{"compound": "Pt2Ru", "space_group": "P-3m1, trigonal", "method": "DFT (PBEsol)", "lattice constant a [Å]": 2.735, "lattice constant c [Å]": 6.697, "density [g/cm³]": 18.80, "mean distance to the nearest neighbour [Å]": 2.686}
{"compound": "ZnRh2Ta", "space_group": "Pmmm, orthorhombic", "method": "r2SCAN meta-GGA", "lattice constant a [Å]": 2.933, "lattice constant b [Å]": 3.432, "lattice constant c [Å]": 5.802, "density [g/cm³]": 12.86, "mean distance to the nearest neighbour [Å]": 2.674}
{"compound": "CsCl-type BaTe", "expt.": "BaTe (Fm-3m): density = 5.13 g/cm³ (298 K)", "method": "r2SCAN meta-GGA", "lattice constant a [Å]": 4.242, "density [g/cm³]": 5.763, "mean distance to the nearest neighbour [Å]": 3.674, "shortest distance from Te to its first shell of neighbours [Å]": 3.674, "longest distance from Te to its first shell of neighbours [Å]": 3.674}
{"compound": "V4NiPd", "space_group": "Cmmm", "system": "+1.5% biaxial strain in the (001) plane", "method": "r2SCAN meta-GGA", "lattice constant a [Å]": 4.026, "lattice constant b [Å]": 12.25, "lattice constant c [Å]": 3.166, "density [g/cm³]": 7.845, "mean distance to the nearest neighbour [Å]": 2.561, "shortest distance from V to its first shell of neighbours [Å]": 2.561}
{"compound": "Mg5CaSe6", "space_group": "C2/m, monoclinic", "system": "+0.5% biaxial strain in the (100) plane", "method": "r2SCAN meta-GGA", "lattice constant a [Å]": 6.790, "lattice constant b [Å]": 11.85, "lattice constant c [Å]": 6.834, "density [g/cm³]": 4.073, "mean distance to the nearest neighbour [Å]": 2.717, "shortest distance from Ca to its first shell of neighbours [Å]": 2.878}
{"compound": "Bi4O7", "space_group": "P-1, triclinic", "system": "+1% biaxial strain in the (001) plane", "expt.": "Bi4O7 (P-1): a = 6.725, b = 6.995, c = 7.796 Å (295 K, synchrotron and neutron powder diffraction, on the paper's own axes)", "method": "r2SCAN meta-GGA", "lattice constant a [Å]": 6.835, "lattice constant b [Å]": 7.080, "lattice constant c [Å]": 7.781, "density [g/cm³]": 9.032, "mean distance to the nearest neighbour [Å]": 2.129, "shortest distance from O to its first shell of neighbours [Å]": 2.066}
{"compound": "ZnGaInO4", "space_group": "R3m, rhombohedral", "system": "at 2.5 GPa", "expt.": "ZnGaInO4 (R-3m): density = 6.1 g/cm³ (single crystal, epitaxial film, X-ray reflectivity)", "method": "r2SCAN meta-GGA", "lattice constant a [Å]": 3.296, "lattice constant c [Å]": 25.64, "density [g/cm³]": 6.482, "mean distance to the nearest neighbour [Å]": 1.972, "shortest distance from O to its first shell of neighbours [Å]": 1.903, "longest distance from O to its first shell of neighbours [Å]": 2.183}
{"compound": "MoTiSi2", "space_group": "Pmm2, orthorhombic", "method": "DFT (PBEsol)", "lattice constant a [Å]": 3.066, "lattice constant b [Å]": 3.998, "lattice constant c [Å]": 4.660, "density [g/cm³]": 5.813, "mean distance to the nearest neighbour [Å]": 2.600}